First-principles data

Formula  Symmetry  Functional  Result  observed
Sr$_3$SnN  Pm$\bar{3}$m  DFT (r2SCAN)  atomic volume 28.7 Å³ per atom  -
RbCu$_2$S$_2$  I4/mmm  DFT (r2SCAN)  atomic volume 20.3 Å³ per atom  -
LiAgO$_2$  Pnma  r²SCAN+rVV10  calculated minimum vertical gap between the valence and conduction bands 0.71 eV  -
orthorhombic zinc(II) chloride  -  r²SCAN+rVV10  formation energy per atom -1.42 eV per atom  formation enthalpy = -415.1 kJ/mol, or -1.434 eV per atom (at 298 K)